Computed values

Within PBEsol+D3, a 2D form of Sb₂SSeTe (space group R3m) (1 monolayer) (remark: doubtful) is found to have an ionization energy of 5.3 eV.
Within PBE+D3, a 2D form of Bi₂Sb₄Se₂Te₇ (space group Cm) (1 monolayer) (remark: doubtful) is found to have an ionization energy of 5.0 eV.
the SnGeSeTe(11-20) surface (space group R3m) (6.3-Å-thick slab) was studied in revPBE, where its ionization energy equals 4.6 eV.
Within HSE06@PBE, a 2D form of In₂O₂ClBr (space group Pmm2) (1 monolayer) (remark: doubtful) is found to have an ionization energy of 8.2 eV.
Within PBE0@PBE, a (11-20)-oriented surface of alumina (Al₂O₃) (space group R-3) (7.2-Å-thick slab) is found to have an ionization energy of 9.0 eV.
the rhombohedral lithium niobate(11-20) surface (space group R3c) (10.4-Å-thick slab) was studied in HSE06@PBE, where its ionization energy equals 7.9 eV.
A 2D form of ordered InTe₀.₅Se₀.₅ (space group R3m) (1 monolayer) was studied in LDA (remark: doubtful), where its ionization energy equals 5.7 eV.
the alpha-PbO2-type tin dioxide(100) surface (space group Pbcn) (4.8-Å-thick slab) was studied in GGA-PBE, where its ionization energy equals 7.9 eV. Measurements on SnO2 (rutile, P42/mnm) find an ionisation energy of 8.5 eV.
Within revPBE+D3(BJ), the ordered Ga₀.₅Al₀.₅P(11-20) surface (space group P3m1) (7.8-Å-thick slab) is found to have an ionization energy of 5.7 eV.
the BaLaGaO₄(100) surface (space group I4mm) (9.9-Å-thick slab) was studied in GGA-PBE, where its ionization energy equals 4.4 eV.
Within HSE06@PBE, a (001)-oriented surface of lithium aluminate (LiAlO₂) (space group P4₁2₁2) (6.3-Å-thick slab) is found to have an ionization energy of 7.7 eV.
Within LDA, the AgGaSbCl(11-20) surface (space group R3m) (6.5-Å-thick slab) is found to have an ionization energy of 5.4 eV.
A (100)-oriented surface of zirconia (ZrO₂) (space group Pca2₁) (5.3-Å-thick slab) was studied in GGA-PBE (remark: doubtful: the cells may differ in a second way, such as a distortion that only some of them made, so their differences needn't come from the stated change), where its ionization energy equals 7.3 eV.
the ordered Sn₀.₄Ge₀.₆(100) surface (space group C2/m) (12.5-Å-thick slab passivated with hydrogen) was studied in GGA-PBE, where its ionization energy equals 4.5 eV.
A sheet of Mg2H2O3 (space group P-3m1) (3 layers) was studied in LDA, where its ionization energy equals 3.9 eV.
Within HSEsol, the (11-20) surface of Cd2HgSeTe2 (space group P3m1) (6.7 Å film) is found to have an ionization energy of 5.8 eV.
The (001) surface of stishovite (SiO2) (space group P42/mnm) (12.1 Å film) was studied in HSE, where its ionization energy equals 7.8 eV. When SiO2 (amorphous) is measured, the ionisation energy is 9.4 eV.
A sheet of InGaSSe (space group P3m1) (4 layers) was studied in PBE+D3(BJ) (remark: doubtful), where its ionization energy equals 5.6 eV.
Within GGA-PBEsol, the Cs₂PtH₃F₃(110) surface (space group Fmm2) (12.4-Å-thick slab) is found to have an ionization energy of 5.5 eV.
Within HSE06@PBE, the RbKGeF₆(11-20) surface (space group P3m1) (5.9-Å-thick slab) is found to have an ionization energy of 9.4 eV.
Within PBE+D3(BJ), the magnesium metasilicate ilmenite(10-11) surface (7.8-Å-thick slab) is found to have an ionization energy of 5.4 eV.
The (11-20) surface of MgZnTe2 (space group R3m) (8.8 Å film) was studied in PW91, where its ionization energy equals 5.6 eV.
the ordered Sc₀.₇₅In₀.₂₅N(11-20) surface (space group R-3m) (8.0-Å-thick slab) was studied in GGA-PBEsol, where its ionization energy equals 3.8 eV.
Within GGA-PBE, the CdHg₂S₃(11-20) surface (space group P3m1) (6.2-Å-thick slab) is found to have an ionization energy of 5.6 eV.